hexagonal PdNi (space group P-6m2), spins ferromagnetic by PBE => lattice constant a 2.706 Å, unit-cell parameter c 4.225 Å, density 10.23 g/cm3, mean nearest-neighbour distance 2.628 Å
tetragonal PbTiO3 (space group P4mm), +0.75% uniaxial strain along [110] by PBE => lattice constant a 3.857 Å, unit-cell parameter c 4.721 Å, density 7.166 g/cm3, mean nearest-neighbour distance 1.995 Å, smallest first-neighbour distance of titanium 1.746 Å, longest Ti bond length in the first coordination shell 1.746 Å; vs experiment: unstrained PbTiO3 (P4mm): density 7.9 g/cm³ (single crystal); unstrained PbTiO3 (tetragonal, P4mm): a = 3.897, c = 4.144 Å
CoSi2 (space group P-3m1), at 4 GPa by PBEsol => lattice constant a 2.755 Å, unit-cell parameter c 5.317 Å, density 5.468 g/cm3, mean nearest-neighbour distance 2.295 Å, ⟨d⟩ from the Si site to its 3 NNs 2.295 Å; vs experiment: CoSi2 (fluorite, Fm-3m) at ambient pressure: density 4.94 g/cm³ (pycnometry)
Na2SiO3 (space group Cmc21), +2% biaxial strain in the (010) plane by PBEsol => lattice constant a 10.76 Å, b 5.998 Å, unit-cell parameter c 4.916 Å, density 2.556 g/cm3, mean nearest-neighbour distance 1.855 Å, smallest first-neighbour distance of oxygen 1.615 Å; vs experiment: Na2SiO3 (Cmc21): a = 10.43, b = 6.02, c = 4.81 Å (diffraction, on the paper's own axes); unstrained Na2SiO3 (Cmc21): density 2.614 g/cm³